First-principles data

FeO(OH)·2H2O [P21] / r2SCAN+rVV10 / atomic volume: 9 A^3/atom
MnPtAu [Imm2] / GGA-PBE / crystallographic density D_x: 15.54 g/cm3 / E_compound − E_competing phases: 96 meV atom⁻¹ / cohesive energy: 4.38 eV/atom / N(E_F): 0.36 per eV per atom
MoN2Br2 [C2/m] / rev-vdW-DF2 / net magnetic moment μ: 0.0 Bohr magnetons per atom
LuSbO4 [P-1] / r²SCAN / crystallographic density D_x: 8.23 g/cm3 / E_compound − E_competing phases: -66 meV atom⁻¹ / cohesive energy: 5.64 eV/atom
Rb2NaLuF6 [P21/c] / HSE06 / formation energy from the elements: -3.4 eV/atom
LiBeAsO3 [P-1] / HSE06 / atomic volume: 12 A^3/atom
ReON [R3m] / GGA-PBE / crystallographic density D_x: 9.16 g/cm3 / E_compound − E_competing phases: 240 meV atom⁻¹ / cohesive energy: 5.93 eV/atom / N(E_F): 0.05 per eV per atom
Ba2YbSbO6 [Fm-3m] / the Hubbard-I limit (on PBEsol, with multiplets scaled to measurement) / Δ_CT (occupied bands → 4f states): 3.8 eV / valency of the lanthanide ion within Hubbard-I: 3
Rb2NaAlAs2 [Ibam] / GGA-PBE / net magnetic moment μ: 0.0 Bohr magnetons per atom
K2NaCuGe4 [Pmmn] / GGA-PBE / crystallographic density D_x: 3.30 g/cm3 / E_compound − E_competing phases: 19 meV atom⁻¹ / cohesive energy: 2.82 eV/atom
Li6NBr3 [Fm-3m] / r²SCAN / crystallographic density D_x: 2.73 g/cm3 / cohesive energy: 3.01 eV/atom
CsSnBr3 [P21/c] / r2SCAN+rVV10 / energy required to release solid Br: 1.33 eV/atom / first-stage gravimetric bromine release capacity: 24.4 %